DFT results

Formula & Symmetry & Theory & ΔH$_{f}$ [eV/atom] & measured \\
\hline
Ti$_{3}$Fe$_{2}$Co$_{4}$GaGe$_{2}$ & No. 156 & r²SCAN & -0.42 & - \\
KCu$_{7}$W$_{8}$O$_{32}$ & No. 5 & r²SCAN+U & -1.74 & - \\
IrCu3 & I4132 & r²SCAN & 0.05 & - \\
GeAs & C2/m & r²SCANh & -0.05 & - \\
ZrTa$_{2}$O$_{7}$ & No. 8 & r²SCAN & -3.25 & - \\
Li2CrO4 & R-3 & r²SCAN+U & -2.08 & formation enthalpy = -1389 kJ/mol (298.15 K, National Bureau of Standards evaluation of thermochemical measurements) \\
AgInOF$_{2}$ & No. 62 & r²SCAN+rVV10 & -1.83 & - \\
GdAg$_{18}$Rh$_{5}$F$_{36}$ & No. 2 & r²SCAN & -1.62 & - \\